Computed values

## AsPSc2Se8 (C2, #5)
DFT (LDA) results
remark: doubtful: the gap is so narrow that the bands may be crossed or inverted
calculated minimum direct band gap: 0.218 eV

## AsCLiO (Cmcm, #63)
rVV10 results
calculated minimum direct band gap: 2.056 eV

## Au3TaTe4 (P-43m)
DFT-HSE06 results
calculated minimum direct band gap: 1.994 eV

## BrHIY (P6_3mc, #186)
vdW-DF-cx results
calculated minimum direct band gap: 3.294 eV

## In2Al3P4As (R3m), on the lattice of In2Ga3P4As
HSE12s results
calculated minimum direct band gap: 1.828 eV

## OSr2Te (P4/nmm, #129)
DFT-r2SCAN results
calculated minimum direct band gap: 2.375 eV

## Br2ILa (Cmc2_1, #36), -1% uniaxial strain along [100]
rVV10 results
calculated minimum direct band gap: 2.521 eV

## ordered Ga0.4Al0.6Sb (R3m, #160), at 4 GPa
AM05 results
calculated minimum direct band gap: 0.790 eV

## BaRaPd2O6 (P3m1)
DFT (LDA) results
calculated minimum direct band gap: 1.601 eV

## Cu2Ga2STe3 (C2, #5), +2% biaxial strain in the (001) plane
DSH+SOC results
calculated minimum direct band gap: 1.453 eV

## Ga2SeTe2 (Imm2, #44), at 2 GPa
HISS results
calculated minimum direct band gap: 2.271 eV
experiment: Ga2SeTe2 (defect zincblende, vacancies without long-range order, F-43m) at ambient pressure: band gap = 1.27 eV (optical transmission and reflectance)

## Lu2MgO4 (Fd-3m, #227)
DFT-HSE06 results
calculated minimum direct band gap: 5.434 eV

## CdLiNaO4Ti (I-4, #82)
DFT-HSE06 results
calculated minimum direct band gap: 5.283 eV

## N4Zr3 (R-3m, #166), -0.8% biaxial strain in the (0001) plane
DFT-HSE06 results
calculated minimum direct band gap: 2.122 eV
experiment: unstrained N4Zr3 (cubic (c-N4Zr3), I-43d): band gap = 1.6 eV

## ordered Ba0.2Ca0.8Te (C2/m, #12), -4.5% biaxial strain in the (001) plane, other dimensions held
DFT (LDA) results
calculated minimum direct band gap: 1.662 eV

## AgH6RhSr (F-43m, #216), on the lattice of CaAgRhH6
optB88-vdW results
calculated minimum direct band gap: 3.078 eV

## CdMg2Te4Zn (Pm, #6), -1.2% biaxial strain in the (001) plane
OFR2 results
calculated minimum direct band gap: 1.810 eV

## LiO4RbW (I-4, #82), -2.4% uniaxial strain along [001]
r2SCAN0 results
calculated minimum direct band gap: 7.661 eV
total energy per atom referenced to zero strain: 0.852 meV/atom
uniaxial stress (tension positive): -0.656 GPa

## CsSnSb (R3m), on the lattice of RbSnSb
DFT-r2SCAN results
calculated minimum direct band gap: 0.534 eV

## CsORb (F-43m, #216)
RS-DDH results
calculated minimum direct band gap: 4.146 eV

## AlGa2N3 (P3m1, #156), +3% uniaxial strain along [0001], other dimensions held
DFT-PBEsol results
calculated minimum direct band gap: 1.989 eV
experiment: AlGa2N3 (alloy, P63mc): band gap = 4.09 eV (film, photoluminescence peak)

## Ag2HgSe3SiTe (Cm, #8), +0.75% biaxial strain in the (001) plane
DFT-HSE06 results
calculated minimum direct band gap: 0.840 eV
total energy per atom referenced to zero strain: 0.452 meV/atom
mean biaxial stress (tension positive): 0.358 GPa

## Ca3N2 (P-3m1, #164)
EV93 results
calculated minimum direct band gap: 2.354 eV
experiment: Ca3N2 (α, anti-bixbyite, Ia-3): band gap = 1.55 eV

## CdSb2Sr2 (Cmc2_1, #36), -1% uniaxial strain along [001]
DFT-r2SCAN results
calculated minimum direct band gap: 1.063 eV